1. MgY2Al in Fm-3m: HSE06 density of states within about 0.2 eV of the Fermi energy 0.409 states/eV per atom, average electron speed at the Fermi level 5.034 10⁵ m/s
2. Pd$_{2}$Ta in Immm, -1.5% biaxial strain in the (100) plane: r2SCAN density of states within about 0.2 eV of the Fermi energy 0.547 states/eV per atom, average electron speed at the Fermi level 5.168 10⁵ m/s, ΔE vs. the undeformed cell 6.156 meV per atom, mean biaxial stress (tension positive) -4.127 GPa
3. Hg4Se3Te in R-3m: MS1 (remark: doubtful) density of states within about 0.2 eV of the Fermi energy 0.458 states/eV per atom
4. Cu$_{4}$MgTi in Cmmm: HSE06 density of states within about 0.2 eV of the Fermi energy 0.324 states/eV per atom, G$_{Hill}$ 49.29 GPa, isotropic Young's modulus in the Voigt–Reuss–Hill (VRH) scheme 129.2 GPa, Voigt-Reuss-Hill Poisson ratio ν$_{VRH}$ 0.311, polycrystalline longitudinal elastic wave velocity v$_{l}$ 5.197 km s⁻¹, polycrystalline transverse sound velocity 2.724 km s⁻¹
5. TiW$_{2}$ in Cmme: LDA density of states within about 0.2 eV of the Fermi energy 1.110 states/eV per atom
6. Ta3Be2 in P4/mbm: PBEsol density of states within about 0.2 eV of the Fermi energy 0.823 states/eV per atom, G$_{Hill}$ 110.2 GPa, isotropic Young's modulus in the Voigt–Reuss–Hill (VRH) scheme 278.5 GPa, C$_{11}$ 334.1 GPa, C$_{12}$ 98.24 GPa, C$_{13}$ 150.5 GPa
7. Ge$_{2}$TaTiV$_{2}$ in P4mm: HSE06 density of states within about 0.2 eV of the Fermi energy 0.278 states/eV per atom, G$_{Hill}$ 72.63 GPa, isotropic Young's modulus in the Voigt–Reuss–Hill (VRH) scheme 193.4 GPa, C$_{11}$ 246.2 GPa, C$_{12}$ 215.9 GPa, C$_{13}$ 102.2 GPa
8. Hf2NbAlC4 in Pmmm, on the lattice of Hf2ZrAlC4: HSE06 density of states within about 0.2 eV of the Fermi energy 0.093 states/eV per atom
9. CuMo$_{3}$RhTi$_{3}$ in R3: N12 density of states within about 0.2 eV of the Fermi energy 0.841 states/eV per atom
10. CGaHfTa in P$\bar{3}$m1, -1% biaxial strain in the (11-20) plane: r2SCAN density of states within about 0.2 eV of the Fermi energy 0.280 states/eV per atom, ΔE vs. the undeformed cell 3.475 meV per atom, mean biaxial stress (tension positive) -3.720 GPa
11. Ge$_{2}$Si$_{2}$WZr in P4mm: WC density of states within about 0.2 eV of the Fermi energy 0.302 states/eV per atom
12. NbO$_{6}$Pb$_{2}$Ti in P4/mmm, +2% biaxial strain in the (001) plane, other dimensions held: HSE06 density of states within about 0.2 eV of the Fermi energy 0.219 states/eV per atom, ΔE vs. the undeformed cell 13.82 meV per atom, mean biaxial stress (tension positive) 8.296 GPa
13. Ta2Zr2Ru in I4/mmm: r²SCAN-L density of states within about 0.2 eV of the Fermi energy 1.022 states/eV per atom
14. ZrNbGe2Sb2 in P4mm, -3% biaxial strain in the (001) plane: LDA density of states within about 0.2 eV of the Fermi energy 0.248 states/eV per atom, ΔE vs. the undeformed cell 29.21 meV per atom, mean biaxial stress (tension positive) -8.202 GPa
15. RuCu4Al5 in P4/m: LDA density of states within about 0.2 eV of the Fermi energy 0.210 states/eV per atom
16. Zn3Ir in I4/mmm: TM density of states within about 0.2 eV of the Fermi energy 0.316 states/eV per atom, average electron speed at the Fermi level 6.601 10⁵ m/s
17. HgW$_{8}$ in I4/mmm, +3.6% uniaxial strain along [001], other dimensions held: SG4 density of states within about 0.2 eV of the Fermi energy 0.769 states/eV per atom, ΔE vs. the undeformed cell 27.60 meV per atom, uniaxial stress (+ tensile, − compressive) 14.73 GPa
18. BaMgCu2P2 in P-3m1, +1% biaxial strain in the (11-20) plane: optB86b-vdW density of states within about 0.2 eV of the Fermi energy 0.122 states/eV per atom
19. GeRu$_{4}$Zn$_{2}$Zr in P4/mmm: r²SCAN-L density of states within about 0.2 eV of the Fermi energy 0.949 states/eV per atom
20. B$_{6}$MgY$_{2}$ in P6/mmm: r²SCAN+SOC density of states within about 0.2 eV of the Fermi energy 0.287 states/eV per atom
21. FeIrMnSn in Pmmm: r2SCAN density of states within about 0.2 eV of the Fermi energy 0.472 states/eV per atom, average electron speed at the Fermi level 4.304 10⁵ m/s, spin polarization ratio near the Fermi energy -40.82 %, G$_{Hill}$ 70.11 GPa, isotropic Young's modulus in the Voigt–Reuss–Hill (VRH) scheme 184.0 GPa, maximum local spin moment 3.721 μB
22. GaNTi$_{2}$ in R$\bar{3}$m, at 5 GPa: rev-vdW-DF2 density of states within about 0.2 eV of the Fermi energy 0.402 states/eV per atom, average electron speed at the Fermi level 3.413 10⁵ m/s
23. HfNb$_{2}$ in Cmmm: LDA (VWN) density of states within about 0.2 eV of the Fermi energy 1.390 states/eV per atom
24. Cu2Au2Ag in C2/c, +0.75% biaxial strain in the (001) plane: HSE06 density of states within about 0.2 eV of the Fermi energy 0.229 states/eV per atom, ΔE vs. the undeformed cell 0.898 meV per atom, mean biaxial stress (tension positive) 1.165 GPa
25. SrAuCuSi2 in I-4m2: HSE06 density of states within about 0.2 eV of the Fermi energy 0.264 states/eV per atom, G$_{Hill}$ 52.52 GPa, isotropic Young's modulus in the Voigt–Reuss–Hill (VRH) scheme 132.1 GPa, C$_{11}$ 159.9 GPa, C$_{12}$ 31.16 GPa, C$_{13}$ 68.76 GPa
26. Sc$_{4}$Zr in I4/m: BEEF-vdW density of states within about 0.2 eV of the Fermi energy 1.479 states/eV per atom
27. IrMgPtZn in F$\bar{4}$3m: r2SCAN density of states within about 0.2 eV of the Fermi energy 0.264 states/eV per atom, average electron speed at the Fermi level 9.527 10⁵ m/s, intraband plasma frequency ω$_{p}$ (isotropic average) 6.669 eV, direction-averaged resistivity scaling figure of merit (ρ$_{0λ}$) 10.87 10⁻¹⁶ Ω m²
28. MnSb2 in I4/mcm: PBEsol+SOC density of states within about 0.2 eV of the Fermi energy 0.536 states/eV per atom, maximum local spin moment 3.240 μB, maximum absolute m$_{orb}$ over all atomic sites 0.039 μB [observed: MnSb2 (Pnnm): ordered moment 2.7 μB (for Mn, 4 K, powder neutron diffraction)]
29. BCaPd$_{3}$ in P4mm: HSE12s density of states within about 0.2 eV of the Fermi energy 0.377 states/eV per atom
30. AlB2-type zirconium boride in P6/mmm, +1% biaxial strain in the (10-10) plane, other dimensions held: HSE06 density of states within about 0.2 eV of the Fermi energy 0.083 states/eV per atom, ΔE vs. the undeformed cell 4.088 meV per atom, mean biaxial stress (tension positive) 6.297 GPa
31. C$_{3}$Nb$_{5}$W in P3m1: PBEsol (remark: doubtful) density of states within about 0.2 eV of the Fermi energy 0.407 states/eV per atom
32. CoCu$_{4}$Ta in F$\bar{4}$3m: PBEsol density of states within about 0.2 eV of the Fermi energy 0.413 states/eV per atom, G$_{Hill}$ 80.78 GPa, isotropic Young's modulus in the Voigt–Reuss–Hill (VRH) scheme 214.6 GPa, C$_{11}$ 335.7 GPa, C$_{12}$ 145.2 GPa, C$_{44}$ 72.35 GPa